Calculated properties

La4Ni2Ag5 (space group P2/m) / r²SCAN / density of states at the Fermi energy: 0.73 per eV per atom
Hf5TiIn6 (space group Immm) / r²SCAN / DOS at the Fermi level (SOC included): 0.59 per eV per atom
Bi6WO12 (space group R-3) / r²SCAN / splitting of the top two valence bands: 0.00 eV
ScCoAl (space group P-62m) / r²SCAN / σ_abs/V for a small spherical nanoparticle in water at λ = 400–700 nm: 14 μm²/μm³ / σ_abs/V for a small spherical nanoparticle in water at λ = 700–1350 nm: 5.0 μm²/μm³
MnPtAl (space group P63/mmc) / r²SCAN / modulus of the Mn atomic spin moment with SO coupling: 3.95 Bohr magnetons / total spin mag. moment incl. SO coupling: 3.98 μB per formula unit
NpPd5Al2 (space group I4/mmm) / r²SCAN / occupation n_3p per Al atom: 2.1 / band center ε_3p − EF of occupied Al states: -4.15 eV
PuVF6 (space group P-1) / r2SCAN+U / E_form: -3.63 eV atom⁻¹
Cu3Au-type Ni3In / r²SCAN / E_form: -0.04 eV atom⁻¹ [experiment: Ni3In (P63/mmc): formation enthalpy -46.93 kJ/mol (298.15 K, experimental value quoted from Schmid)]
Mn2Pd8Ga (space group Immm) / r²SCAN / magnitude of the Ga quadrupole coupling constant: 5.57 MHz / highest nuclear quadrupole resonance frequency of gallium: 2.88 MHz
Cu3Mn2O8 (space group P-1) / r2SCAN+U / nearest-neighbour bond length d(Mn–O): 1.64 Å / nearest-neighbour bond length d(Cu–O): 1.90 Å
WMnNi14 (space group P4/mmm) / r²SCAN / E_form: -0.03 eV atom⁻¹
C9H9Cl2NO (space group P-1) / r2SCAN+rVV10 / splitting of the top two valence bands: 0.00 eV
C22H17As (space group P21) / r2SCAN+rVV10 / avg. Bader vol. (C): 11.5 Å3 / avg. Bader vol. (H): 6.6 Å3 / avg. Bader vol. (As): 20.3 Å3
Ni3B7O13I (space group F-43c) / HSE06 / largest magnitude of the magnetisation integrated over one Ni-centred atomic sphere: 1.70 Bohr magnetons
LaMg11Al (space group C2/m) / r²SCAN (remark: metallic, and in good metals electrons carry most of the heat) / bulk-to-shear modulus ratio: 1.28 / longitudinal elastic wave velocity (vl): 6.10 km s⁻¹ / transverse speed of sound: 3.77 km s⁻¹ / average sound speed v_avg: 4.16 km s⁻¹ / Debye temp.: 433 K / minimum lattice thermal conductivity: 0.93 W m-1 K-1
WICl3 (space group C2/m) / r2SCAN+U+rVV10 shifted to the HSE06 gap / refractive index n for 589 nm light polarised at 58° to the c axis: 2.00 / n(589 nm) at 18° from the a axis: 2.30 / refractive index at 589 nm nearly normal to the ac plane: 2.47
PtZnGa (space group P4/nmm) / r²SCAN / R at λ = 450 nm: 65 % / R at λ = 550 nm: 80 % / R at λ = 633 nm: 84 % / R at λ = 650 nm: 84 %
MoNi4Rh (space group F-43m) / r²SCAN / R at λ = 450 nm: 64 % / R at λ = 550 nm: 73 % / R at λ = 633 nm: 74 % / R at λ = 650 nm: 73 %
SrPtP2 (space group P2/m) / r²SCAN / avg. Bader vol. (Sr): 18.7 Å3 / avg. Bader vol. (Pt): 24.9 Å3 / avg. Bader vol. (P): 21.7 Å3
Zr2MnAu (space group P4/mmm) / r²SCAN / main component Vzz of the EFG tensor at Zr: -0.30 ×10²¹ V/m² / η of the EFG at Zr: 0.00 / magnitude of the Zr quadrupole coupling constant: 1.30 MHz / highest nuclear quadrupole resonance frequency of zirconium: 0.389 MHz / main component Vzz of the EFG tensor at Mn: -1.01 ×10²¹ V/m² / η of the EFG at Mn: 0.00
Cs2KGdI6 (space group Fm-3m) / r2SCAN+rVV10 / opposite-spin valence band edge below the VBM: 0.01 eV / CBM offset between the two spin channels: 0.71 eV
TaNi2Se3 (space group P21/m) / r2SCAN+rVV10 / volume: 19.2 Å³/atom
KTlSnTe2 (space group C2/m) / r2SCAN+rVV10 / calculated band gap: 0.41 eV
BeSeO3·H2O (space group P212121) / r²SCAN / splitting of the top two valence bands: 0.00 eV